Comparing methods with experiment: volume

### Suzuki phase Na6MnCl8
| source | value | notes |
|---|---|---|
| DFT-r2SCAN | 23.18 Å³/atom | calculated |
| DFT-PBEsol | 23.08 Å³/atom | calculated |
| DFT (LDA) | 21.57 Å³/atom | calculated |
| expt. | 23.59 Å³/atom | diffraction |

### C6H11N7O4 (P-1)
| source | value | notes |
|---|---|---|
| r2SCAN+rVV10 | 8.33 Å³/atom | calculated |
| expt. | 8.83 Å³/atom | 293 K, diffraction |

### C9H11NOS (P-1)
| source | value | notes |
|---|---|---|
| r2SCAN+rVV10 | 9.29 Å³/atom | calculated |
| expt. | 10.03 Å³/atom | 223 K, diffraction |

### C6H16F2N2O6SU (P-1)
| source | value | notes |
|---|---|---|
| r2SCAN+rVV10 | 9.01 Å³/atom | calculated |
| expt. | 9.26 Å³/atom | 150 K, diffraction |